crystal & space group & system & theory & remark & electrical resistivity at 300 K [μΩ·cm] & lab value \\
\hline
CsCl-type ruthenium aluminide & - & - & PBEsol & - & 7 & resistivity = 14.3 μΩ cm (polycrystal, 300 K, van der Pauw) \\
Zr$_{4}$CN & I$\bar{4}$m2, #119 & - & PBEsol & - & 27 & - \\
LaCuAgGe$_{2}$ & I$\bar{4}$m2, #119 & - & PBEsol & - & 16 & - \\
Mg$_{2}$Pt & I4/mcm, #140 & lattice parameters set to Mg$_{2}$Ni values & PBEsol & - & 8 & - \\
Ti4SnC2Se & P-6m2 & on the lattice of Zr4SnC2Se & PBEsol & - & 47 & - \\
Mo$_{3}$Cu & Cmmm, #65 & - & PBEsol & - & 10 & - \\
Ti$_{6}$BP$_{2}$ & P$\bar{6}$2m, #189 & - & PBEsol & - & 23 & - \\
MoCuAl & Imma & - & PBEsol & - & 39 & - \\
gamma-SrRh$_{2}$As$_{2}$ & - & - & r²SCAN & - & 43 & - \\
TiNbSb & I4mm, #107 & - & PBEsol & - & 26 & - \\
ZrTa$_{2}$Ga$_{4}$ & I4/mmm, #139 & - & r²SCAN & - & 39 & - \\
NbRu$_{7}$ & Fmm2, #42 & - & r²SCAN & - & 19 & - \\
GaAlNAs & P222$_{1}$, #17 & (010) plane strained biaxially by +2%, remaining dimensions unchanged & PBEsol & doubtful & 80 & - \\
AgLaSn & P4/nmm & - & r²SCAN & doubtful & 66 & - \\
Lu & P63/mmc & +1% biaxial strain in the (11-20) plane & r²SCAN & - & 54 & unstrained Lu (hcp, P63/mmc): resistivity = 58.2 μΩ cm (298 K) \\
Ti$_{4}$PdInC$_{2}$ & P$\bar{6}$m2, #187 & lattice parameters set to Ti$_{4}$CuInC$_{2}$ values & r²SCAN & - & 60 & - \\